DFT results

MnBO3 (space group C2/c, No. 15), T = 600 K
functional: r2SCAN+U
phonon thermal conductivity (κ_ph): 7.4 W/(m K)
k_L (no isotope scattering): 7.5 W/(m K)
lattice thermal conductivity of a polycrystal with 100 nm grains: 6.2 W/(m K)
lattice thermal diffusivity (D_lat): 1.9 mm²/s
C_V per unit volume: 3.83 MJ/(m³ K)
anharmonic phonon line width in % of frequency (heat-capacity-weighted average): 2.1

CdCl2-type cobalt dichloride (space group R-3m, No. 166), T = 300 K
functional: r2SCAN+U+rVV10
κ_lat (a axis): 8.2 W/(m K)
lattice thermal conductivity along the b axis: 8.2 W/(m K)
lattice thermal conductivity κ_l in the c direction: 1.3 W/(m K)

Nd2SiO4Se (space group Pbcm, No. 57), T = 300 K
functional: r2SCAN meta-GGA
phonon thermal conductivity (κ_ph): 2.6 W/(m K)
k_L (no isotope scattering): 2.6 W/(m K)
lattice thermal conductivity of a polycrystal with 100 nm grains: 2.0 W/(m K)
lattice thermal diffusivity (D_lat): 1.3 mm²/s
C_V per unit volume: 2.04 MJ/(m³ K)
anharmonic phonon line width in % of frequency (heat-capacity-weighted average): 1.6

scandium oxysulphide (space group P-3m1, No. 164), T = 600 K
functional: r2SCAN meta-GGA
κ_lat (a axis): 7.6 W/(m K)
lattice thermal conductivity along the b axis: 7.6 W/(m K)
lattice thermal conductivity κ_l in the c direction: 5.3 W/(m K)

HfSe2 (space group R-3m), at 600 K
functional: r2SCAN+rVV10
κ_lat (a axis): 5.5 W/(m K)
lattice thermal conductivity along the b axis: 5.5 W/(m K)
lattice thermal conductivity κ_l in the c direction: 1.1 W/(m K)

CaZrSi2O7 (space group C2), at 300 K
functional: r2SCAN meta-GGA
κ_lat (a axis): 3.3 W/(m K)
lattice thermal conductivity along the b axis: 2.5 W/(m K)
lattice thermal conductivity κ_l in the c direction: 4.0 W/(m K)

AlCmO3 (space group R-3c, No. 167), T = 600 K
functional: r2SCAN meta-GGA
κ_lat (a axis): 3.2 W/(m K)
lattice thermal conductivity along the b axis: 3.2 W/(m K)
lattice thermal conductivity κ_l in the c direction: 4.3 W/(m K)

CuZn2(PO4)2 (space group P-1), at 300 K
functional: r2SCAN meta-GGA
κ_lat (a axis): 8.6 W/(m K)
lattice thermal conductivity along the b axis: 6.9 W/(m K)
lattice thermal conductivity κ_l in the c direction: 5.6 W/(m K)

NiAsO4 (space group I4_1md, No. 109), T = 600 K
functional: r2SCAN+U
phonon thermal conductivity (κ_ph): 7.2 W/(m K)
k_L (no isotope scattering): 7.3 W/(m K)
lattice thermal conductivity of a polycrystal with 100 nm grains: 5.7 W/(m K)
lattice thermal diffusivity (D_lat): 1.8 mm²/s
C_V per unit volume: 4.01 MJ/(m³ K)
anharmonic phonon line width in % of frequency (heat-capacity-weighted average): 3.0

CdSnAsP (space group I2_12_12_1, No. 24), T = 600 K
functional: r2SCAN+rVV10
phonon thermal conductivity (κ_ph): 4.4 W/(m K)
k_L (no isotope scattering): 4.5 W/(m K)
lattice thermal conductivity of a polycrystal with 100 nm grains: 2.1 W/(m K)
lattice thermal diffusivity (D_lat): 2.9 mm²/s
C_V per unit volume: 1.53 MJ/(m³ K)
anharmonic phonon line width in % of frequency (heat-capacity-weighted average): 2.5

Ca3Mg2Cu2Sb4 (space group P-3m1, No. 164), T = 600 K
functional: r2SCAN+rVV10
phonon thermal conductivity (κ_ph): 1.5 W/(m K)
k_L (no isotope scattering): 1.5 W/(m K)
lattice thermal conductivity of a polycrystal with 100 nm grains: 1.2 W/(m K)
lattice thermal diffusivity (D_lat): 0.91 mm²/s
C_V per unit volume: 1.63 MJ/(m³ K)
anharmonic phonon line width in % of frequency (heat-capacity-weighted average): 3.8

Ba3Ga3TaSi2O14 (space group P321), at 600 K
functional: r2SCAN meta-GGA
κ_lat (a axis): 1.5 W/(m K)
lattice thermal conductivity along the b axis: 1.5 W/(m K)
lattice thermal conductivity κ_l in the c direction: 2.0 W/(m K)

Sr6MgRu2O12 (space group C2/m), at 600 K
functional: r2SCAN meta-GGA
κ_lat (a axis): 1.8 W/(m K)
lattice thermal conductivity along the b axis: 2.1 W/(m K)
lattice thermal conductivity κ_l in the c direction: 1.9 W/(m K)

Ca4SnS5 (space group I4, No. 79), T = 600 K
functional: r2SCAN meta-GGA
κ_lat (a axis): 2.2 W/(m K)
lattice thermal conductivity along the b axis: 2.2 W/(m K)
lattice thermal conductivity κ_l in the c direction: 2.7 W/(m K)

Ca2YBiO6 (space group R3, No. 146), T = 300 K
functional: r2SCAN meta-GGA
κ_lat (a axis): 8.0 W/(m K)
lattice thermal conductivity along the b axis: 8.0 W/(m K)
lattice thermal conductivity κ_l in the c direction: 7.1 W/(m K)

Cu2HgIn2S5 (space group Cm, No. 8), T = 300 K
functional: r2SCAN meta-GGA
κ_lat (a axis): 1.1 W/(m K)
lattice thermal conductivity along the b axis: 2.2 W/(m K)
lattice thermal conductivity κ_l in the c direction: 1.1 W/(m K)

aluminium oxide (space group C2/m, No. 12), T = 300 K
functional: r2SCAN meta-GGA
κ_lat (a axis): 11 W/(m K)
lattice thermal conductivity along the b axis: 14 W/(m K)
lattice thermal conductivity κ_l in the c direction: 16 W/(m K)
measured: Al2O3 (R-3c): thermal conductivity = 36.3 W/(m K) (in the basal plane, 295 K, beam-offset frequency-domain thermoreflectance); Al2O3 (sapphire, R-3c): thermal conductivity = 35.1 W/(m K) (single crystal, along c, 300 K)

wurtzite-kesterite Ag2ZnSiS4, T = 300 K
functional: r2SCAN meta-GGA
κ_lat (a axis): 0.64 W/(m K)
lattice thermal conductivity along the b axis: 0.55 W/(m K)
lattice thermal conductivity κ_l in the c direction: 0.62 W/(m K)

ZrTeS2 (space group P21/m), at 300 K
functional: r2SCAN+rVV10
κ_lat (a axis): 7.7 W/(m K)
lattice thermal conductivity along the b axis: 10 W/(m K)
lattice thermal conductivity κ_l in the c direction: 1.4 W/(m K)

ZnInAlTe2Se2 (space group P1, No. 1), T = 600 K
functional: r2SCAN+rVV10
κ_lat (a axis): 2.3 W/(m K)
lattice thermal conductivity along the b axis: 2.6 W/(m K)
lattice thermal conductivity κ_l in the c direction: 2.6 W/(m K)

Ba3MnSb2O9 (space group P-3m1, No. 164), T = 300 K
functional: r2SCAN+U
κ_lat (a axis): 4.7 W/(m K)
lattice thermal conductivity along the b axis: 4.7 W/(m K)
lattice thermal conductivity κ_l in the c direction: 3.9 W/(m K)

GdO2 (space group C2/m, No. 12), T = 600 K
functional: r2SCAN meta-GGA
phonon thermal conductivity (κ_ph): 5.7 W/(m K)
k_L (no isotope scattering): 5.7 W/(m K)
lattice thermal conductivity of a polycrystal with 100 nm grains: 4.1 W/(m K)
lattice thermal diffusivity (D_lat): 1.9 mm²/s
C_V per unit volume: 2.90 MJ/(m³ K)
anharmonic phonon line width in % of frequency (heat-capacity-weighted average): 4.3

ZnBeTe2 (space group Cm, No. 8), T = 600 K
functional: r2SCAN+rVV10
κ_lat (a axis): 6.0 W/(m K)
lattice thermal conductivity along the b axis: 7.9 W/(m K)
lattice thermal conductivity κ_l in the c direction: 6.8 W/(m K)

Cu2MnSiTe4 (space group I-42m, No. 121), T = 300 K
functional: r2SCAN+rVV10
κ_lat (a axis): 6.7 W/(m K)
lattice thermal conductivity along the b axis: 6.7 W/(m K)
lattice thermal conductivity κ_l in the c direction: 5.6 W/(m K)

CaMnOSe (space group Cmc21), at 300 K
functional: r2SCAN meta-GGA
phonon thermal conductivity (κ_ph): 3.7 W/(m K)
k_L (no isotope scattering): 3.7 W/(m K)
lattice thermal conductivity of a polycrystal with 100 nm grains: 2.6 W/(m K)
lattice thermal diffusivity (D_lat): 2.0 mm²/s
C_V per unit volume: 1.89 MJ/(m³ K)
anharmonic phonon line width in % of frequency (heat-capacity-weighted average): 1.9

Al3O4F (space group Cc), at 300 K
functional: r2SCAN meta-GGA
phonon thermal conductivity (κ_ph): 12 W/(m K)
k_L (no isotope scattering): 12 W/(m K)
lattice thermal conductivity of a polycrystal with 100 nm grains: 8.6 W/(m K)
lattice thermal diffusivity (D_lat): 4.1 mm²/s
C_V per unit volume: 3.04 MJ/(m³ K)
anharmonic phonon line width in % of frequency (heat-capacity-weighted average): 1.1

21H-carborundum, T = 300 K
functional: r2SCAN meta-GGA
phonon thermal conductivity (κ_ph): 390 W/(m K)
k_L (no isotope scattering): 440 W/(m K)
lattice thermal conductivity of a polycrystal with 100 nm grains: 86 W/(m K)
lattice thermal diffusivity (D_lat): 180 mm²/s
C_V per unit volume: 2.14 MJ/(m³ K)
anharmonic phonon line width in % of frequency (heat-capacity-weighted average): 0.14
measured: SiC (hexagonal (listed as wurtzite), P63mc): thermal conductivity = 4.9 W/(cm K)

CaAs (space group P-62m, No. 189), T = 600 K
functional: r2SCAN+rVV10
κ_lat (a axis): 2.8 W/(m K)
lattice thermal conductivity along the b axis: 2.8 W/(m K)
lattice thermal conductivity κ_l in the c direction: 2.7 W/(m K)

Na2Ca3Br8 (space group C2/m, No. 12), T = 300 K
functional: r2SCAN+rVV10
κ_lat (a axis): 0.48 W/(m K)
lattice thermal conductivity along the b axis: 0.73 W/(m K)
lattice thermal conductivity κ_l in the c direction: 0.81 W/(m K)

Lu4Zr3O12 (space group P-1, No. 2), T = 600 K
functional: r2SCAN meta-GGA
phonon thermal conductivity (κ_ph): 2.7 W/(m K)
k_L (no isotope scattering): 2.7 W/(m K)
lattice thermal conductivity of a polycrystal with 100 nm grains: 2.2 W/(m K)
lattice thermal diffusivity (D_lat): 0.89 mm²/s
C_V per unit volume: 3.04 MJ/(m³ K)
anharmonic phonon line width in % of frequency (heat-capacity-weighted average): 5.4

YAuO3 (space group P2_1/m, No. 11), T = 600 K
functional: r2SCAN meta-GGA
κ_lat (a axis): 4.7 W/(m K)
lattice thermal conductivity along the b axis: 9.2 W/(m K)
lattice thermal conductivity κ_l in the c direction: 7.1 W/(m K)

ZrGeSeS3 (space group Cmc2_1, No. 36), T = 300 K
functional: r2SCAN+rVV10
phonon thermal conductivity (κ_ph): 9.8 W/(m K)
k_L (no isotope scattering): 10 W/(m K)
lattice thermal conductivity of a polycrystal with 100 nm grains: 6.0 W/(m K)
lattice thermal diffusivity (D_lat): 5.9 mm²/s
C_V per unit volume: 1.67 MJ/(m³ K)
anharmonic phonon line width in % of frequency (heat-capacity-weighted average): 0.80